Calculated properties

ordered Mg₀.₅Zn₀.₅O (space group P6̄m2, no. 187) by HSE06@PBE => calculated lowest direct bandgap 3.858 eV [measured: Mg0.5Zn0.5O (alloy, P63mc): band gap 4.5 eV (film)]
SrBaOTe (space group P4/mmm, no. 123) by MACE-MPA-0+D3(BJ) (machine-learned potential) => average volume per atom 31 Å³/atom